Calculated properties

KPt2Se3 (R-3m), at the lattice parameters of RbPt2Se3 by Hartree-Fock (remark: doubtful: it relaxed to a cell whose proportions differ from the given one's by over 8%) → calculated minimum vertical band gap 7.575 eV
Ru4Al3Ge (Pmmm) by GGA-PBEsol → ΔHf -0.58 eV per atom
antiperovskite Ca3SnO by DFT-LDA → volume 20.9 Å³/atom [experiment: volume 22.59 Å³/atom (diffraction)]
aluminum monoselenide (R-3m), at the lattice parameters of AlTe by DFT-LDA → min. optical phonon freq. at Γ (imag. as negative) 61.63 1/cm